Computed values

With DFT-r2SCAN, we obtain for AgScF4 (P4/mmm) a formation enthalpy of -3.18 eV/atom.
With DFT-PBEsol, we obtain for KAg2PCl6 (R3) ((0001) biaxial strain, ε = +2%) an atomic volume of 27.0 Å³/atom.
Calculations on Co2Pd3Ni (C2/m) with DFT-PBEsol yield an atomic volume of 12.7 Å³/atom.
With DFT-r2SCAN, we obtain for Mg2CdZnO4 (P3m1) ((0001) biaxial strain, ε = +2.4%) an atomic volume of 13.1 Å³/atom.
With DFT-r2SCAN, we obtain for Nb6CuAsP (P-6) (-1.2% biaxial strain in the (0001) plane) a strain component in the direction normal to (0001) of 1.334 %.
With PET-OMat-S (machine-learned potential), we obtain for Ti4CoZn3 (P4/mmm) a c44 of 45.34 GPa, an isotropic Poisson ratio (VRH) of 0.375, a longitudinal sound velocity v_l (polycrystalline) of 5.133 km s⁻¹, a S-wave velocity of the polycrystalline material of 2.296 km s⁻¹ and a Debye temperature from elastic constants of 313.0 K.
With DFT-PBEsol, we obtain for KYbBr3 (Pm-3m) ((111) biaxial strain, ε = +1.5%) (remark: doubtful) a m_h* (harmonic average over directions) of 1.302 m₀.
Calculations on K2NiF4-type Sr2SnO4 (I4/mmm) with DFT-HSE06 yield a computed energy band gap of 4.53 eV. When Sr2SnO4 (Cmce) is measured, the optical gap is 4.6 eV (roughly, at an unstated temperature, by optical absorption).
With DFT-PBEsol, we obtain for GaIn3AlN5 (Imm2) a Voigt–Reuss–Hill shear modulus of 69.12 GPa, an aggregate Young's modulus Y (VRH) of 180.7 GPa, an isotropic Poisson ratio (VRH) of 0.307, a H_V (empirical estimate) of 10.44 GPa and a longitudinal sound velocity v_l (polycrystalline) of 6.287 km s⁻¹.
Calculations on Ni3InSnS2 (R-3m) (+0.75% biaxial strain in the (0001) plane) with DFT-HSE06 yield an average DOS within approximately ±0.2 eV of the Fermi level of 0.302 states/eV per atom, a strain-induced change in total energy of 0.806 meV per atom and an average in-plane stress (tensile positive) of 1.075 GPa.
With DFT-HSE06, we obtain for SiSn (F-43m) ((111) biaxial strain, ε = +1.5%) an atomic volume of 27.7 Å³/atom.
With N12, we obtain for SrZnBiF (P4/nmm) (+0.5% biaxial strain in the (001) plane) an atomic volume of 22.5 Å³/atom.
With DFT-HSE06, we obtain for Ba2GaO3Br (P4/nmm) (at 6 gigapascals) a ΔV/V_0 of -11.13 %.
Calculations on Fe3PO7 (R3m) (in the unit cell of Ni3PO7) with DFT-HSE06 yield a maximum site-projected spin moment of 4.241 Bohr magnetons. Measurements on unstrained Fe3PO7 (rhombohedral, non-centrosymmetric, R3m) find an ordered moment of 4.3 μB (powder, for Fe).
Calculations on Sr3Mn2O5 (Immm) with PBEsol+DMFT yield a max. long-lived d moment (PM state) of 4.586 Bohr magnetons and a largest instantaneous d-shell magnetic moment of 4.634 Bohr magnetons.
Calculations on AlPGeS (P3m1) with HSE06+D3 yield a ρ of 3.039 g/cm3, a nearest-neighbor distance averaged over all atoms of 2.317 Å, a cell parameter a of 3.599 Å, a cell length c of 7.922 Å and a mean distance between the germanium site and the 4 closest atoms of 2.367 Å.